Calculated properties

At the N12 level, Cs$_{2}$TeS$_{2}$ (Cmc2$_{1}$, No. 36) (remark: doubtful) shows a mean clamped-ion dielectric constant of 4.578 and an orientationally averaged refractive index in the long-wavelength limit of 2.139.
According to GGA-PBEsol, ScIn$_{2}$N$_{3}$ (P$\bar{3}$m1, No. 164) (-1.5% biaxial strain parallel to (0001)) (remark: doubtful) has a static ε$_{r}$ of 36.1.
At the DFT-LDA level, GaAlNAs (P222$_{1}$, No. 17) (under biaxial strain of +2% in the (010) plane, other dimensions fixed) (remark: doubtful: the average over energy may be far from the value at the Fermi level itself, and can even change the other way) shows a N(E) within ~0.2 eV of E$_{F}$ of 0.173 states/eV per atom.
According to r2SCAN meta-GGA, ordered Sn$_{0.0625}$Ge$_{0.75}$Si$_{0.1875}$ (P3m1, No. 156) has a cell volume per atom of 22.9 Å3/atom.
According to GGA-PBEsol, high-pressure delta-V$_{2}$O$_{5}$ (remark: without LO-TO splitting) has an ω$_{max}$(Γ) of 944 1/cm. When V2O5 (Pmmn) is measured, the highest zone-centre phonon is 992 cm⁻¹ (Raman spectroscopy).
At the BLYP level, LaAuCu$_{2}$ (R3m, No. 160) (remark: doubtful: it includes the strain energy of another functional's geometry) shows a formation energy of -0.38 eV/atom.
According to GGA-PBEsol, Ta$_{3}$Mo$_{2}$ (I4/mmm, No. 139) has a K$_{0}$ of 237 GPa.
At the DFT-LDA level, LaAuAl$_{6}$ (P4/mmm, No. 123) shows a cell volume per atom of 19.4 Å3/atom.
At the MS-B86bl level, SrTaIr (P4/nmm, No. 129) shows a cell volume per atom of 26.2 Å3/atom.
At the r2SCAN meta-GGA level, Pt$_{3}$Zn (Cmmm, No. 65) shows an electron-phonon coupling strength λ of 0.307 and an electron mean free path (EMFP) at 300 K of 9.936 nm.
At the r2SCAN meta-GGA level, post-perovskite MgGeO$_{3}$ (Cmcm, No. 63) (+1% biaxial strain parallel to (100)) shows a lowest optical-branch frequency at the BZ center (negative for an imaginary mode) of 107.2 1/cm, a mean clamped-ion dielectric constant of 3.664 and an orientationally averaged refractive index in the long-wavelength limit of 1.914. In the lab, unstrained MgGeO3 (phase not stated) shows a refractive index of 1.755 (at 589 nm, middle principal value).
At the HSE06 hybrid DFT level, BaHfS$_{3}$ (Cmmm, No. 65) shows a calculated energy band gap of 1.63 eV.
According to r2SCAN meta-GGA, Lu5YO9 (P3m1) has a formation energy of -3.79 eV/atom.
At the r2SCAN meta-GGA level, WNbMoAl (P4mm, No. 99) (same cell size and shape as TiNbMoAl) shows a mean nearest-neighbour (NN) spacing of 2.748 Å and an average nearest-neighbor distance at the 14-coordinate W site of 2.939 Å.
According to r²SCAN50, Cs$_{2}$CaCdP$_{2}$ (P$\bar{4}$m2, No. 115) has a calculated energy band gap of 3.78 eV.
According to MACE-MPA-0 (machine-learned potential), Cu$_{2}$ZrTe$_{3}$ (C2/m, No. 12) (pressure: 6 GPa) has a lowest optical-branch frequency at the BZ center (negative for an imaginary mode) of 41.76 1/cm.